DFT results

Co2IrPd2Si5 in P4mm, no. 99 (under an applied pressure of 3 GPa) was studied in DFT (PBEsol), where its volume strain εV equals -1.361 %.
GePt4Si3 in Pm, no. 6 was studied in PET-OMat-S (machine-learned potential), where its average volume per atom equals 15.7 Å^3/atom.
In experiments on InBr (Cmcm), the volume is 32.67 Å³/atom (diffraction). indium(I) bromide (InBr) in Pm-3m, no. 221 was studied in r2SCAN meta-GGA, where its average volume per atom equals 31.3 Å^3/atom.
hexagonal iron telluride (ε_[0001] = -0.5%, uniaxial) was studied in PBE+rVV10L, where its net spin moment equals 0.75 μB per atom.
Within PBE+U, Cd2Gd5Sb6 in Pbam, no. 55 is found to have an average volume per atom of 29.2 Å^3/atom.
InB2AlN4 in P-4m2 was studied in DFT-LDA, where its CBM effective mass equals 0.48 m0.
CdMnTe2 in P4/mmm, no. 123 was studied in PET-OMat-S (machine-learned potential) (remark: not the ground state), where its E_form equals -0.15 eV atom⁻¹.
Within DFT (PBEsol), B2 cobalt aluminide in Pm-3m, no. 221 is found to have an average volume per atom of 11.3 Å^3/atom.
Within DFT (PBE), CdPbSe2 in Cm, no. 8 (constrained to the PbCdS2 lattice) is found to have a CBM effective mass of 0.45 m0.
Within DFT (PBE), Pb2ScTaS6 in C2/m (-0.5% uniaxial strain along [100]) is found to have an average volume per atom of 23.1 Å^3/atom.
Within r2SCAN meta-GGA, As2Ga2InSb in Imm2, no. 44 is found to have a lowest zone-center optical phonon frequency (negative if imaginary) of 45.95 cm⁻¹.
Within DFT (PBEsol), In2Ga4AlSb7 in Imm2 is found to have an E_form of -0.09 eV atom⁻¹.
Within PET-OMAD-S (machine-learned potential), CdHgS2 in P3m1, no. 156 (remark: without LO-TO splitting) is found to have a highest phonon wavenumber at q = 0 (without LO–TO splitting) of 289 cm⁻¹.
When PbS0.5Se0.5 (alloy, Fm-3m) is measured, the band gap is 0.33 eV (300 K). Within r2SCAN0, Pb2SSe in Pmn21, no. 31 is found to have a computed energy gap of 1.67 eV.
Al3P2As in P3m1 was studied in PET-OMAD-S (machine-learned potential) (remark: without LO-TO splitting), where its highest phonon wavenumber at q = 0 (without LO–TO splitting) equals 429 cm⁻¹.
Within DFT (PBEsol), Cu3InO2 in R-3m, no. 166 (under an applied pressure of 10 GPa) is found to have a near-Fermi-level density of states (DOS, window half-width ≈ 0.2 eV) of 0.139 states/eV per atom.
Within DFT (PBEsol), Ge2SSe in P4/mmm, no. 123 is found to have an average volume per atom of 20.3 Å^3/atom.
Within DFT (PBEsol), AuPt in R-3m, no. 166 (+1.6% biaxial strain parallel to (0001)) is found to have a near-Fermi-level density of states (DOS, window half-width ≈ 0.2 eV) of 0.657 states/eV per atom, an average electron speed at the Fermi level of 5.712 10⁵ m/s, an E(ε) − E(0) of 7.535 meV/atom and a mean biaxial stress (tension positive) of 4.345 GPa.
IrPtCoAl3 in P4mm was studied in MACE-MPA-0 (machine-learned potential) (remark: doubtful: it relaxed to a cell whose proportions differ from the given one's by over 8%; without LO-TO splitting), where its highest phonon wavenumber at q = 0 (without LO–TO splitting) equals 363 cm⁻¹.
Within DFT (PBE), F2HIn in P4/mmm, no. 123 (+1.5% biaxial strain parallel to (001)) (remark: without LO-TO splitting) is found to have a highest phonon wavenumber at q = 0 (without LO–TO splitting) of 1740 cm⁻¹.
Within Stillinger-Weber (force field), a sheet of W2Se3S (+1% biaxial strain in its plane) is found to have an E(ε) − E(0) of 2.864 meV/atom and an average in-plane stress (tensile positive) of 1.474 N/m.
Within DFT-LDA, zinc-blende SiGe in F-43m is found to have an average volume per atom of 20.6 Å^3/atom.
Cd2Mg2SSeTe2 in Pmm2, no. 25 (+1% biaxial strain parallel to (001)) was studied in r2SCAN meta-GGA, where its CBM effective mass equals 0.18 m0.
CaHf2MgP4 in P4/mmm, no. 123 was studied in DFT (PBE), where its lowest zone-center optical phonon frequency (negative if imaginary) equals 51.40 cm⁻¹.
Within DFT (PBE), IrTi in Pm-3m is found to have a density of 13.14 g/cm3, a mean nearest-neighbour (NN) spacing of 2.701 Å, a lattice parameter a of 3.119 Å and an average distance from the Ti site to its 8 nearest neighbors of 2.701 Å.
Within DFT (PBEsol), Ba2O6SnZr in Fm-3m, no. 225 is found to have a density of 6.742 g/cm3, a mean nearest-neighbour (NN) spacing of 2.244 Å, a lattice parameter a of 8.301 Å and an average distance from the Ba site to its 12 nearest neighbors of 2.935 Å.
Within r2SCAN meta-GGA, a sheet of SnGeRhVTe6 (remark: doubtful) is found to have an electron affinity χ of 4.77 eV.
Within DFT (PBEsol), GeO6Si2 in C222, no. 21 (ε_[001] = -0.8%, uniaxial) is found to have a lattice parameter a of 5.187 Å, a lattice constant b of 9.122 Å, a unit-cell edge length c of 5.649 Å, a density of 2.793 g/cm3, a mean nearest-neighbour (NN) spacing of 1.639 Å and a strain averaged over the two transverse directions of 0.353 %.
FeLiP in P4/nmm, no. 129 was studied in LDA (VWN), where its near-Fermi-level density of states (DOS, window half-width ≈ 0.2 eV) equals 0.508 states/eV per atom.
Experimentally, RuZr (Pm-3m) has a volume of 17.21 Å³/atom (diffraction). B2 RuZr was studied in MACE-MPA-0 (machine-learned potential), where its average volume per atom equals 17.6 Å^3/atom.
Within DFT-LDA, Mn2NiAuSb2 in R3m (at 6 GPa) is found to have a net spin moment of 1.44 μB per atom.
Within PET-OMat-S (machine-learned potential), CuIInP in I212121, no. 24 (under biaxial strain of +3% in the (100) plane, other dimensions fixed) is found to have an E(ε) − E(0) of 11.61 meV/atom and a mean biaxial stress (tension positive) of 2.037 GPa.